Calculated properties

formula	space group	system	functional	remark	result	measured
Ge2SbAuTe5	P3m1	+2% biaxial strain in the (0001) plane	rev-vdW-DF2	-	strain perpendicular to the (0001) plane -2.384 %	-
ZnNiPCl	I-4m2	-	MACE-MPA-0 (machine-learned potential)	-	G_VRH 11.05 GPa; Hill Young's modulus EH 31.60 GPa; elastic tensor component C11 90.50 GPa; elastic tensor component C12 88.28 GPa; elastic tensor component C13 51.24 GPa; elastic tensor component C33 114.8 GPa	-
V10NiSnSb4	I422, #97	-	PBE	-	formation energy from the elements -0.06 eV atom⁻¹	-
NbAg	P4/nmm, #129	ε_biax = +0.5% in the (001) plane	MS2	-	theoretical band gap Eg 0.00 eV	-
MgZnO2	P3m1, #156	ε_biax = +1% in the (0001) plane	PBE	-	softest optical mode frequency at q = 0 (negative if unstable) 135.4 cm-1; average ε∞ 3.793; orientationally averaged refractive index in the long-wavelength limit 1.948	-
PbNiSn	I4_1/acd, #142	-	PBE	-	largest local magnetic moment (spin contribution) 0.000 Bohr magnetons	-
In2AlSbAs2	P3m1, #156	-	PET-OMAD-S (machine-learned potential)	-	softest optical mode frequency at q = 0 (negative if unstable) 35.80 cm-1	-
Mn3C	Pnma	-	LDA	doubtful	crystallographic density Dx 8.508 g cm⁻³; b-axis length 6.535 Å; c-axis lattice parameter 4.361 Å	density = 7.53 g/cm³ (X-ray), a = 5.08, b = 6.772, c = 4.53 Å (experimental cell quoted in Table S5, on the paper's own axes)